Simulation summary

orthorhombic Ca3CdO4 (space group Cmmm) | r2SCAN meta-GGA | highest phonon frequency at q = 0 for the cell used in the calculation: 481.7 cm-1
monoclinic B4NP2As (space group Cm) | N12 | electron effective mass m*: 0.38 m0
orthorhombic barium disulfide (BaS2) (space group Immm) | MACE-MPA-0+D3(BJ) (machine-learned potential) | lowest q = 0 optical phonon frequency ν_opt (minus sign if imaginary): 100.1 cm-1
rhombohedral YAl2CNO (space group R-3m) | MACE-MPA-0 (machine-learned potential) (remark: without LO-TO splitting) | ω_max(Γ): 713 cm-1
tetragonal Mg4RhAg (space group P4/mmm), under 3 GPa pressure | DFT (PBEsol) | volume: 17 Å³/atom
L21 TiCu2Al, ε_biax = -1.6% in the (001) plane | DFT (PBEsol) | volume: 13 Å³/atom; vs experimental value: unstrained TiCu2Al (Fm-3m): volume = 13.66 Å³/atom (diffraction)
orthorhombic Ga3P2Sb (space group Imm2) | DFT-LDA | volume: 22 Å³/atom
RbAgF2 (space group R-3m) | DFT (PBEsol) (remark: without LO-TO splitting) | ω_max(Γ): 485 cm-1
tetragonal sodium hydrosulfide (NaHS) (space group I4/m), ε_biax = +2.4% in the (001) plane | r2SCAN meta-GGA | lowest q = 0 optical phonon frequency ν_opt (minus sign if imaginary): 39.86 cm-1 | relative permittivity εr (electronic contribution, averaged over directions): 3.126 | directionally averaged long-wavelength refractive index: 1.768 | extraordinary minus ordinary refractive index: -0.065
trigonal MgTlAsCl6 (space group P312) | r2SCAN meta-GGA | volume: 29 Å³/atom
HfTiNbSn (space group P4mm) | SOGGA | volume: 19 Å³/atom
Fe3Ge (space group Fm-3m), +2% biaxial strain in the (110) plane | WC | average DOS within approximately ±0.2 eV of the Fermi level: 0.884 states/eV per atom | average electron speed at the Fermi level: 2.982 10⁵ m/s | spin polarisation of the electronic states near the Fermi level: -21.27 % | largest local spin magnetic moment μ_spin: 2.561 Bohr magnetons; vs experimental value: unstrained Fe3Ge (Pm-3m): ordered moment = 2.2 μB (for Fe, by magnetisation measurements)
ZrTaAlC (space group Cm) | rev-vdW-DF2 (remark: doubtful: it includes the strain energy of another functional's geometry) | mixing energy relative to Zr2AlC and Ta2AlC in the R3m structure: -1.783 meV atom⁻¹
trigonal Ga4AsSb3 (space group P3m1) | DFT (PBEsol) | average DOS within approximately ±0.2 eV of the Fermi level: 0.037 states/eV per atom
cubic HfPtSi (space group F-43m) | DFT (PBEsol) | lowest q = 0 optical phonon frequency ν_opt (minus sign if imaginary): 184.6 cm-1 | orientation-averaged phonon thermal conductivity at 300 K: 26.39 W/(m K) | average κL at 300 K (isotopically pure): 27.21 W/(m K)
BaCdOSe (space group P63mc), +1.5% biaxial strain in the (0001) plane | r²SCAN+D4 (remark: without LO-TO splitting) | ω_max(Γ): 511 cm-1
orthorhombic Sr2SnTe3 (space group Immm) | DFT (PBEsol) | Voigt–Reuss–Hill shear modulus: 21.45 GPa | Young's modulus (Voigt–Reuss–Hill average): 54.31 GPa | Voigt-Reuss-Hill Poisson ratio ν_VRH: 0.266 | longitudinal acoustic velocity (polycrystalline average): 3.529 km s⁻¹ | speed of sound (shear waves, polycrystal): 1.993 km s⁻¹
orthorhombic CsRb4Cl5 (space group Immm) | DFT (PBEsol) | calculated minimum direct band gap: 4.814 eV
hexagonal Rb2NaP (space group P63/mmc) | rSCAN (remark: doubtful) | hole effective mass (harmonic mean over directions): 1.152 m0
Y6MoO12 (space group R-3), -1.5% uniaxial strain along [11-20] | HSE06 hybrid DFT | calculated minimum direct band gap: 3.714 eV
LaAuMgSb2 (space group P3m1) | DFT (PBEsol) | formation enthalpy: -0.7 eV/atom
Rh2NiAl3 (space group P4/mmm) | DFT (PBEsol) | ρλ product along [001]: 10.44 10⁻¹⁶ Ω m²
Hf4InGaC2 (space group P-6m2) | SevenNet-0 (machine-learned potential) | K0: 123 GPa
L12 NbCo3 | DFT-LDA | average DOS within approximately ±0.2 eV of the Fermi level: 1.000 states/eV per atom | average electron speed at the Fermi level: 2.687 10⁵ m/s
Ta2Ti2GeSi (space group P4mm) | HISS+SOC | average DOS within approximately ±0.2 eV of the Fermi level: 0.344 states/eV per atom
orthorhombic potassium niobate, ε_biax = +2.4% in the (001) plane | DD-RSH-CAM | calculated energy gap: 4.4 eV
monoclinic AuCu (space group C2/m) | HSE06 hybrid DFT | average DOS within approximately ±0.4 eV of the Fermi level: 0.226 states/eV per atom
monoclinic Sc6P3TeSe2 (space group C2/m), same cell size and shape as Sc6As3TeSe2 | DFT (PBEsol) | average DOS within approximately ±0.4 eV of the Fermi level: 0.424 states/eV per atom
monoclinic CdZn3S3Te (space group Cm), uniaxial strain ∥ [100]: +3% | revPBE0 (remark: without LO-TO splitting) | ω_max(Γ): 291 cm-1
tetragonal B2NP (space group P-4m2) | DFT-LDA | lowest q = 0 optical phonon frequency ν_opt (minus sign if imaginary): 408.2 cm-1
rhombohedral TiAl5 (space group R-3c) | MS1 | average DOS within approximately ±0.4 eV of the Fermi level: 0.559 states/eV per atom
orthorhombic Zr2TaRu6In3 (space group Cmmm) | HSE06 hybrid DFT | formation enthalpy: -0.6 eV/atom